Benchmark for Li2Pt3B (P4332)

Band gap: calculated: BLYP 0.00 eV; GGA-PBEsol 0.00 eV; LDA 0.00 eV; r2SCAN+rVV10 0.00 eV; r²SCAN 0.00 eV | experiment: 0 eV (a metal, no gap)
Lattice constant a: calculated: SCAN 6.735 Å; optB86b-vdW 6.803 Å; vdW-DF3-opt2 6.798 Å; GGA-PBEsol 6.755 Å; MS2 6.743 Å; HSE 6.776 Å; PBE0 6.781 Å; optB88-vdW 6.841 Å; GGA-PBE 6.831 Å; revPBE 6.868 Å; BEEF-vdW 6.872 Å; LDA 6.702 Å; r²SCAN 6.788 Å; r2SCANh 6.774 Å | experiment: 6.755 Å (filled β-Mn type)
Volume: calculated: HSE 12.97 Å³/atom; AM05 12.8 Å³/atom; PBE+D3 12.79 Å³/atom; LDA 12.54 Å³/atom; r2SCANh 12.95 Å³/atom; HSE06+D3 12.38 Å³/atom; vdW-DF-cx 13.01 Å³/atom; GGA-PBEsol 12.85 Å³/atom; vdW-DF2 14.4 Å³/atom; r²SCAN 13.03 Å³/atom; optB86b-vdW 13.12 Å³/atom; GGA-PBE 13.28 Å³/atom; LAK 13.49 Å³/atom; PBE0 12.99 Å³/atom | experiment: 12.84 Å³/atom (diffraction)